Simulation summary

B11 TiCu, shear strain of +4.5% between the [100] and [001] directions by DFT (LDA) => density of electronic states g(E) within roughly 0.2 eV on either side of the Fermi level 0.620 states/eV per atom, average v<sub>F</sub> 3.783 10⁵ m/s
MoCr7 (I4/mmm), +1% biaxial strain in the (001) plane by DFT-r2SCAN => density of electronic states g(E) within roughly 0.2 eV on either side of the Fermi level 0.623 states/eV per atom, E<sub>strain</sub> 4.197 meV atom⁻¹, average in-plane stress (σ<sub>xx</sub> + σ<sub>yy</sub>)/2 (tensile > 0) 5.552 GPa
AuCu (Pm-3m) by DFT (LDA) => density of electronic states g(E) within roughly 0.2 eV on either side of the Fermi level 0.283 states/eV per atom, average v<sub>F</sub> 12.61 10⁵ m/s
Ti<sub>2</sub>TaCu<sub>6</sub> (P6/mmm) by MS2 => density of electronic states g(E) within roughly 0.2 eV on either side of the Fermi level 0.471 states/eV per atom
TiCo2Al2 (I4/mmm), at 6 GPa by DFT-PBEsol => density of electronic states g(E) within roughly 0.2 eV on either side of the Fermi level 0.845 states/eV per atom, spin polarization near E<sub>F</sub> -19.83 %, largest local spin magnetic moment μ<sub>spin</sub> 1.282 μB
SrRhSn (P4/nmm), +1% uniaxial strain along [110] by DFT-r2SCAN => density of electronic states g(E) within roughly 0.2 eV on either side of the Fermi level 0.817 states/eV per atom, E<sub>strain</sub> 0.575 meV atom⁻¹, stress along the uniaxial loading direction (positive for tension) 0.519 GPa
VCo<sub>2</sub>Al (Fm-3m) by AM05 => density of electronic states g(E) within roughly 0.2 eV on either side of the Fermi level 0.618 states/eV per atom, average v<sub>F</sub> 2.182 10⁵ m/s, spin polarization near E<sub>F</sub> 65.22 %, largest local spin magnetic moment μ<sub>spin</sub> 0.874 μB; vs experiment: ordered moment = 0.92 μB (for Co)
Ta2Si (I4/mcm), -1.2% biaxial strain in the (110) plane by DFT-PBEsol => density of electronic states g(E) within roughly 0.2 eV on either side of the Fermi level 0.549 states/eV per atom, E<sub>strain</sub> 6.167 meV atom⁻¹, average in-plane stress (σ<sub>xx</sub> + σ<sub>yy</sub>)/2 (tensile > 0) -5.370 GPa
Sb2AlNAs2 (P3m1) by LDA (VWN) => density of electronic states g(E) within roughly 0.2 eV on either side of the Fermi level 0.372 states/eV per atom
TiRh<sub>7</sub> (Fm-3m), +3% biaxial strain in (001), no Poisson relaxation by DFT-PBEsol => density of electronic states g(E) within roughly 0.2 eV on either side of the Fermi level 0.968 states/eV per atom, E<sub>strain</sub> 44.20 meV atom⁻¹, average in-plane stress (σ<sub>xx</sub> + σ<sub>yy</sub>)/2 (tensile > 0) 16.00 GPa
PtCoO<sub>2</sub> delafossite, +2.4% biaxial strain in (0001), no Poisson relaxation by v2-sregTM (remark: doubtful: the average over energy may be far from the value at the Fermi level itself, and can even change the other way) => density of electronic states g(E) within roughly 0.2 eV on either side of the Fermi level 0.125 states/eV per atom
V<sub>2</sub>PdSi<sub>2</sub> (Immm), lattice fixed to that of Ti<sub>2</sub>PdSi<sub>2</sub> by DFT-HSE06 => density of electronic states g(E) within roughly 0.2 eV on either side of the Fermi level 0.269 states/eV per atom
VCr<sub>3</sub>B<sub>2</sub> (Fmm2), uniaxial strain ε = +0.8% along [001] by DFT-HSE06 => density of electronic states g(E) within roughly 0.2 eV on either side of the Fermi level 0.464 states/eV per atom, E<sub>strain</sub> 1.036 meV atom⁻¹, stress along the uniaxial loading direction (positive for tension) 4.001 GPa
Hf<sub>4</sub>Ru (I4/m) by DFT-PBEsol => density of electronic states g(E) within roughly 0.2 eV on either side of the Fermi level 1.071 states/eV per atom, isotropic shear modulus μ (Hill approximation) 60.73 GPa, E<sub>VRH</sub> 158.1 GPa, stiffness matrix element C11 202.4 GPa, stiffness matrix element C12 100.7 GPa, stiffness matrix element C13 90.07 GPa
Ru2RhPt (P2/m) by DFT-HSE06 (remark: doubtful: the average over energy may be far from the value at the Fermi level itself, and can even change the other way) => density of electronic states g(E) within roughly 0.2 eV on either side of the Fermi level 0.886 states/eV per atom
LaIrRh (Imma) by r2SCAN+rVV10 => density of electronic states g(E) within roughly 0.2 eV on either side of the Fermi level 0.486 states/eV per atom
FeAlGe (P4/nmm) by DFT-r2SCAN => density of electronic states g(E) within roughly 0.2 eV on either side of the Fermi level 0.520 states/eV per atom
corundum vanadium sesquioxide (R-3c), biaxially strained by -2% in the (10-10) plane by DFT-PBEsol => density of electronic states g(E) within roughly 0.2 eV on either side of the Fermi level 0.360 states/eV per atom, spin polarization near E<sub>F</sub> 37.79 %, largest local spin magnetic moment μ<sub>spin</sub> 0.843 μB, E<sub>strain</sub> 9.578 meV atom⁻¹, average in-plane stress (σ<sub>xx</sub> + σ<sub>yy</sub>)/2 (tensile > 0) -7.700 GPa; vs experiment: unstrained V2O3 (R-3c): ordered moment = 1.2 μB (for V)
VNi<sub>6</sub>Cd (P4/mmm) by PBEsol+SOC => density of electronic states g(E) within roughly 0.2 eV on either side of the Fermi level 0.916 states/eV per atom
BaIrRhO6 (P312) by LAK => density of electronic states g(E) within roughly 0.2 eV on either side of the Fermi level 0.376 states/eV per atom
Y<sub>2</sub>CuAu (Fm-3m) by DFT (LDA) => density of electronic states g(E) within roughly 0.2 eV on either side of the Fermi level 0.557 states/eV per atom, average v<sub>F</sub> 4.321 10⁵ m/s
GeSnS<sub>2</sub>Te<sub>2</sub> (P3m1) by r2SCAN+D3(BJ) => density of electronic states g(E) within roughly 0.2 eV on either side of the Fermi level 0.322 states/eV per atom
IrRh<sub>3</sub> (Pm-3m) by vdW-DF3-opt1 => density of electronic states g(E) within roughly 0.2 eV on either side of the Fermi level 1.268 states/eV per atom, average v<sub>F</sub> 4.952 10⁵ m/s
SrCdZn2Sn (Imm2) by DFT-PBEsol => density of electronic states g(E) within roughly 0.2 eV on either side of the Fermi level 0.379 states/eV per atom, isotropic shear modulus μ (Hill approximation) 23.14 GPa, E<sub>VRH</sub> 60.31 GPa, Drude plasma energy ħω_p averaged over directions 5.469 eV, directionally averaged resistivity–mean free path product 14.21 10⁻¹⁶ Ω m², Voigt-Reuss-Hill Poisson ratio ν<sub>VRH</sub> 0.303
TiP-type zirconium monoarsenide, P = 2.5 GPa by LDA (VWN) => density of electronic states g(E) within roughly 0.2 eV on either side of the Fermi level 0.318 states/eV per atom
LaAgAu<sub>2</sub> (I4/mmm) by WC+SOC => density of electronic states g(E) within roughly 0.2 eV on either side of the Fermi level 0.436 states/eV per atom, average v<sub>F</sub> 6.180 10⁵ m/s
Ta2W3Ti2 (R-3m), on the lattice of Ta2W3Mo2 by DFT-PBEsol => density of electronic states g(E) within roughly 0.2 eV on either side of the Fermi level 1.241 states/eV per atom
NbReSeTe<sub>3</sub> (P3m1) by PBEsol+SOC => density of electronic states g(E) within roughly 0.2 eV on either side of the Fermi level 0.801 states/eV per atom, maximum absolute m<sub>orb</sub> over all atomic sites 0.043 μB
InSn (P4/mmm), P = 4 GPa by DFT-HSE06 => density of electronic states g(E) within roughly 0.2 eV on either side of the Fermi level 0.424 states/eV per atom, average v<sub>F</sub> 12.55 10⁵ m/s
Nb<sub>3</sub>Al<sub>5</sub>As (C2) by DFT (LDA) => density of electronic states g(E) within roughly 0.2 eV on either side of the Fermi level 0.371 states/eV per atom
vanadium digermanide (I4/mmm) by rSCAN => density of electronic states g(E) within roughly 0.2 eV on either side of the Fermi level 0.411 states/eV per atom, average v<sub>F</sub> 5.146 10⁵ m/s
PbGeTe<sub>4</sub> (I422), +1% biaxial strain in (001), no Poisson relaxation by DFT-PBEsol => density of electronic states g(E) within roughly 0.2 eV on either side of the Fermi level 0.213 states/eV per atom